Computed values

## Sc<sub>2</sub>CuN (#123)
r2SCAN results
average volume per atom: 14.2 Å³/atom

## OsSiTe (#14)
r2SCAN+rVV10 results
average volume per atom: 18.5 Å³/atom

## Be2GeSiN4 (P-4m2)
HSE06 results
average volume per atom: 8.7 Å³/atom

## Sc<sub>12</sub>C<sub>5</sub>S<sub>7</sub> (#10)
r2SCAN results
average volume per atom: 15.6 Å³/atom

## La<sub>3</sub>Cu<sub>3</sub>Bi<sub>2</sub>Sb<sub>2</sub> (#199)
r2SCAN results
average volume per atom: 24.9 Å³/atom

## Bi<sub>4</sub>Po<sub>2</sub>S (#166)
optB86b-vdW results
average volume per atom: 33.5 Å³/atom

## MnV<sub>3</sub>Cl<sub>8</sub> (#164)
r2SCAN+U+rVV10 results
average volume per atom: 21.9 Å³/atom

## Cs<sub>2</sub>NaAs<sub>3</sub>O<sub>9</sub> (#146)
r2SCAN results
average volume per atom: 19.0 Å³/atom

## AlVO4 (P2/c)
r2SCAN results
average volume per atom: 9.1 Å³/atom

## CdI2-type zirconium diselenide
optB86b-vdW results
average volume per atom: 25.1 Å³/atom

## HfZn2As2I2 (P-3m1)
r2SCAN results
average volume per atom: 28.9 Å³/atom

## CaSn2As2 (R-3m)
r2SCAN results
average volume per atom: 26.4 Å³/atom

## La<sub>2</sub>BiTh<sub>2</sub>SbO<sub>2</sub>NH (#25)
HSE06 results
average volume per atom: 21.3 Å³/atom

## Lu<sub>2</sub>SnN (#194)
PBEsol results
average volume per atom: 18.5 Å³/atom

## LiAlTiSe<sub>4</sub> (#10)
r2SCAN results
average volume per atom: 21.3 Å³/atom

## hcp xenon
r2SCAN+rVV10 results
average volume per atom: 57.6 Å³/atom

## In<sub>3</sub>GaSe<sub>3</sub> (#58)
r2SCAN results
average volume per atom: 27.8 Å³/atom

## TlCuO (C2/c)
r2SCAN+U results
average volume per atom: 19.5 Å³/atom

## KCoMn<sub>2</sub>O<sub>6</sub> (#12)
r2SCAN+U results
average volume per atom: 13.4 Å³/atom

## ilmenite-type zinc metasilicate
HSE06 results
average volume per atom: 9.0 Å³/atom
experiment: ZnSiO3 (C2/c): volume 11.05 Å³/atom (diffraction)

## AcAg<sub>2</sub>Cd (#225)
r2SCAN results
average volume per atom: 25.2 Å³/atom

## monoclinic double perovskite Pb<sub>2</sub>CoTeO<sub>6</sub> (#14)
r2SCAN+U results
average volume per atom: 12.9 Å³/atom
experiment: Pb2CoTeO6 (Fm-3m): volume 12.82 Å³/atom (diffraction)

## cubic cadmium indium sulfide
HSE06 results
average volume per atom: 23.2 Å³/atom
experiment: volume 22.48 Å³/atom (diffraction)

## Cu<sub>6</sub>AlTa<sub>7</sub>O<sub>22</sub> (#148)
r2SCAN+U results
average volume per atom: 11.4 Å³/atom

## TlLaW<sub>2</sub>O<sub>8</sub> (#15)
r2SCAN+rVV10 results
average volume per atom: 14.2 Å³/atom

## Li<sub>2</sub>LaGaSe<sub>4</sub> (#121)
HSE06 results
average volume per atom: 22.9 Å³/atom

## NaCaCu<sub>2</sub>H<sub>6</sub> (#123)
r2SCAN results
average volume per atom: 8.8 Å³/atom

## Pd3USe4 (Pm-3n)
r2SCAN results
average volume per atom: 21.5 Å³/atom

## Au<sub>4</sub>SiSe<sub>4</sub> (#121)
r2SCAN+rVV10 results
average volume per atom: 23.7 Å³/atom

## AgGaGe<sub>2</sub>P<sub>4</sub> (#121)
r2SCAN results
average volume per atom: 20.6 Å³/atom

## YAlC (#63)
vdW-DF-cx results
average volume per atom: 16.0 Å³/atom

## V<sub>3</sub>MoN<sub>4</sub> (#115)
r2SCAN results
average volume per atom: 9.3 Å³/atom